| Formula | Symmetry | Case | experiment | Method | Remark | Result |
|---|---|---|---|---|---|---|
| TiSi2O6 | C222, no. 21 | pressure: 4 GPa | - | vdW-DF-C09 | - | computed E_gap 4.43 eV |
| KCaCO3F | P-6m2, no. 187 | - | - | GW (G0W0@PBE) | - | computed Eg^dir 6.972 eV |
| Ru2CoNi | P3m1, no. 156 | - | - | PET-OMat-S (machine-learned potential) | - | elastic tensor component C44 97.17 GPa; Poisson's ratio (Voigt–Reuss–Hill average) 0.283; vL (polycrystal) 6.024 km/s; transverse acoustic velocity vT in polycrystalline form 3.312 km/s; elastic Debye temperature θD 473.3 K |
| PbSi5 | P3m1, no. 156 | uniaxial [0001] strain of -1.2% | - | MACE-MPA-0 (machine-learned potential) | - | average volume per atom 23.4 A^3/atom |
| Ge3Sb4 | P31c | - | - | r2SCAN | - | average volume per atom 31.5 A^3/atom |
| Mn3PtO | P-4m2, no. 115 | uniaxial [110] strain of -0.8% | - | PBEsol | - | average volume per atom 11.8 A^3/atom |
| ordered WS1.5Se0.5 | P3m1, no. 156 | uniaxial [11-20] strain of +2% | - | PET-OMAD-S+D3(BJ) (machine-learned potential) | - | ΔE vs. the undeformed cell 4.617 meV atom⁻¹; applied uniaxial stress (σ > 0 for tension) 4.387 GPa |
| CsMnI3 | P63/mmc, no. 194 | +2% (0001) biaxial strain | - | LDA | - | net spin moment 0.00 Bohr magnetons per atom |
| Sc4In3YN8 | Pm, no. 6 | +1.6% (001) biaxial strain | - | HSE06 | - | computed Eg^dir 2.175 eV |
| ordered Sn0.75Si0.25O2 | C2/m, no. 12 | - | - | r2SCAN | - | unit cell dimension a 9.118 Å; unit-cell edge length b 6.165 Å; c lattice constant 4.668 Å; theoretical density 6.482 g cm⁻³; mean nearest-neighbour distance 1.899 Å; β angle of the conventional unit cell 90.08 deg |
| Si | Pm-3m, no. 221 | - | Si (Fd-3m): shear modulus 64 GPa (300 K), Poisson's ratio 0.223 (isotropic average of measured elastic constants); Si (diamond, Fd-3m): Young's modulus 169 GPa (298 K, in the (111) plane) | PET-OMAD-S (machine-learned potential) | - | modulus of rigidity (Hill average) 39.27 GPa; aggregate Young's modulus Y (VRH) 104.1 GPa; elastic tensor component C11 240.6 GPa; elastic tensor component C12 28.64 GPa; elastic tensor component C44 17.18 GPa; Poisson's ratio (Voigt–Reuss–Hill average) 0.325 |
| magnetite (Fe3O4) | - | - | ordered moment 3.82 μB (single crystal, for Fe, 298 K, A (tetrahedral) site, 1.2% Ti, room temperature uncertain) | PBEsol | - | near-Fermi-level density of states (DOS, window half-width ≈ 0.4 eV) 0.450 states/eV per atom; spin polarization P close to the Fermi level -74.44 %; largest local magnetic moment (spin contribution) 3.357 μB |
| Pt6CuAl | P4/mmm, no. 123 | - | - | PBEsol | - | formation enthalpy -0.39 eV atom⁻¹ |
| VNb2TaS8 | Cmmm | - | - | r2SCAN | - | computed E_gap 0.00 eV |
| Pb3STe2 | I4/mmm, no. 139 | uniaxial [001] strain of +1.2% | - | PBEsol | - | ΔE vs. the undeformed cell 1.626 meV atom⁻¹; applied uniaxial stress (σ > 0 for tension) 1.386 GPa |
| GeBiGaSe4 | I-4m2 | - | - | PET-MAD-S 1.6 (machine-learned potential) | without LO-TO splitting | highest Γ-point phonon frequency 174 cm-1 |